Simulation summary

rSCAN gives CoCu₅ (#164) a density of electronic states g(E) within roughly 0.4 eV on either side of the Fermi level of 0.398 states/eV per atom, a spin polarization ratio near the Fermi energy of -29.88 % and a highest spin magnetic moment among all atomic sites of 1.929 μ_B. PBE+D3(BJ) predicts that Ga incorporated on the Al sublattice (Ga_Al) (next to 3 Al and 8 Cu) in η2-AlCu (x_Ga = 20%) has a density of electronic states g(E) within roughly 0.4 eV on either side of the Fermi level of 0.209 states/eV per atom. PBE+D3(BJ) predicts that an ultrathin sheet of 3R-NbSe₂ (1 ML) (remark: doubtful: the k-mesh, or the interpolation on it, may be too coarse) has a density of electronic states g(E) within roughly 0.2 eV on either side of the Fermi level of 0.884 states/eV per atom. PBE predicts that a (112̄0)-oriented surface of Al₅P₃As₂ (#160) (slab thickness = 3.9 Å) has an E_vac − E_CBM of 3.9 eV. PBE gives Cu incorporated on the Zn sublattice (Cu_Zn) in Cd₃ZnSe₂Te₂ (#156) (1 out of 4) (remark: doubtful) a total spin magnetic moment of the cell of 0.479 μ_B and a highest spin magnetic moment among all atomic sites of 0.130 μ_B. SevenNet-0 (machine-learned potential) predicts that In₅AlSb₆ (#6) has a ΔHf of -0.1 eV/atom. r2SCAN predicts that NiCuO₄ (#74) has a net magnetization of 0.2 μB per atom. PBE gives orthorhombic FeB₄ a density of electronic states g(E) within roughly 0.2 eV on either side of the Fermi level of 0.329 states/eV per atom. HSE06@PBE predicts that a (010)-oriented surface of SiO₂ (#9) (slab thickness = 4.4 Å) has an IP of 9.7 eV. In the lab, SiO2 (amorphous) shows an ionisation energy of 9.4 eV. r2SCAN gives C incorporated on the N sublattice (C_N) (site 1 of 4) in CrMoN₂ (#156) (x_C = 25%) (remark: doubtful) a density of electronic states g(E) within roughly 0.4 eV on either side of the Fermi level of 0.453 states/eV per atom. r2SCAN gives an ultrathin sheet of Ga₂TeSe an IP of 5.8 eV. PBE predicts that an ultrathin sheet of BN (#187) (1 ML) (remark: doubtful: it includes the strain energy of another functional's geometry) has a ΔHf of -1.3 eV/atom. r²SCAN+D3(BJ)-ATM predicts that the (110) surface of MgZn4O5 (I4/mmm) (8.5 Å film) has an E_vac − E_CBM of 3.4 eV. In the lab, Zn0.8Mg0.2O (P63mc) shows an electron affinity of 3.7 eV (film, UPS and UV-vis Tauc gap). r2SCAN predicts that WSnTe₄ (#74) has a cell volume per atom of 33 A^3/atom. PBE gives a (001)-oriented surface of r-TiAl₂ (slab thickness = 12.1 Å) a density of electronic states g(E) within roughly 0.2 eV on either side of the Fermi level of 0.471 states/eV per atom. PBEsol gives BaSn3 (P63/mmc) a density of electronic states g(E) within roughly 0.2 eV on either side of the Fermi level of 0.420 states/eV per atom.